compound & space group & case & theory & remark & result & measured \\
\hline
NbW$_5$V$_2$ & I4/mmm, #139 & - & DFT (PBEsol) & - & elastic constant C33 464.2 GPa; elastic constant C44 98.84 GPa; Poisson's ratio (Hill average) 0.318; longitudinal speed of sound in a polycrystal 5.295 km/s; transverse speed of sound in a polycrystal 2.736 km/s; elastic Debye temperature 368.4 K & - \\
MgBi$_2$O$_6$ & C2/m, #12 & - & DFT (PBEsol) & without LO-TO splitting & highest zone-center phonon frequency 651 cm⁻¹ & - \\
Al$_6$N$_2$P$_2$SbAs & P1, #1 & - & DFT (PBEsol) & doubtful: it relaxed to a cell whose proportions differ from the given one's by over 8% & formation energy -0.5 eV per atom & - \\
Na$_3$SH & Pm-3m, #221 & - & HSE06 hybrid DFT & - & formation energy -0.7 eV per atom & - \\
B$_4$NP$_2$As & R3m, #160 & - & AM05 & - & volume 11 Å³ per atom & - \\
ZrRhNiCu & Pmmm, #47 & - & OFR2 & - & volume 14 Å³ per atom & - \\
Sc$_2$HfAu & P4/mmm, #123 & - & DFT-LDA & - & lowest optical phonon at the zone centre (negative if imaginary) 89.57 cm⁻¹ & - \\
CuAgHgGeSe$_3$Te & P1, #1 & - & r2SCAN meta-GGA & - & density 6.427 g/cm³; mean distance to the nearest neighbour 2.489 Å; lattice constant a 5.997 Å; lattice constant b 6.049 Å; lattice constant c 7.120 Å; mean distance from Ag to its 4 nearest neighbours 2.666 Å & - \\
scandium oxide & R-3, #148 & - & r2SCAN meta-GGA & - & volume 12 Å³ per atom & Sc2O3 (Ia-3): volume = 11.89 Å³/atom (296 K, diffraction) \\
BeZn3Se3Te & R3m & - & DFT (PBEsol) & - & lowest optical phonon at the zone centre (negative if imaginary) 40.40 cm⁻¹ & - \\
BaCaH$_2$N$_2$ & I4$_1$md, #109 & - & TASK & doubtful & hole mass (harmonic mean over directions) 0.927 m_e & - \\
PtZn$_2$Au & P4/mmm, #123 & - & HSE06 hybrid DFT & - & volume 15 Å³ per atom & - \\
Nb5Ni & Cmmm & +1% biaxial strain in the (001) plane & r2SCAN meta-GGA & - & density of states within about 0.2 eV of the Fermi level 0.972 states/eV per atom; energy relative to the unstrained cell 2.941 meV/atom; mean in-plane stress, positive in tension 2.596 GPa & - \\
hexagonal sodium phosphide & - & - & SCAN & - & volume 23 Å³ per atom & volume = 23.32 Å³/atom (165 K, diffraction) \\
CsAlSeS & Ama2, #40 & +1% uniaxial strain along [001], other dimensions held & HSE06 hybrid DFT & - & theoretical smallest direct gap 3.938 eV & - \\
NbVAu2 & P4/mmm & -0.75% biaxial strain in the (110) plane & HSE03 & without LO-TO splitting & highest zone-center phonon frequency 199 cm⁻¹ & - \\
NbPt$_2$ & Cmcm, #63 & - & SevenNet-0 (machine-learned potential) & - & volume 17 Å³ per atom & NbPt2 (Immm): volume = 15.60 Å³/atom (diffraction) \\
LaYBi2 & R-3m & +0.5% biaxial strain in the (10-10) plane & rev-vdW-DF2 & - & density of states within about 0.2 eV of the Fermi level 0.151 states/eV per atom; mean Fermi velocity 5.432 10⁵ m/s & - \\
Fr$_2$NaGaCl$_5$F & I4mm, #107 & +1.8% shear strain between [110] and [001] & HSE06+BSE & - & binding energy of the lowest direct exciton 0.929 eV; energy of the lowest bright exciton 3.529 eV; refractive index at 589 nm with excitons 1.872 & - \\
Mg$_6$Se$_2$TeS$_3$ & P1, #1 & - & DFT (PBEsol) & doubtful & hole mass (harmonic mean over directions) 0.665 m_e & - \\
Mg7Se2Te5 & R3m & - & r2SCAN meta-GGA & without LO-TO splitting & highest zone-center phonon frequency 317 cm⁻¹ & - \\
L12 zirconium trialuminide & Pm-3m, #221 & - & SevenNet-0 (machine-learned potential) & - & volume 17 Å³ per atom & ZrAl3 (I4/mmm): volume = 17.26 Å³/atom (diffraction) \\
Hf2TaNbGe2 & P-4m2 & - & HISS+SOC & - & volume 18 Å³ per atom & - \\
TiTa2Sb & Ama2 & - & PET-OMat-S (machine-learned potential) & - & bulk modulus 152 GPa & - \\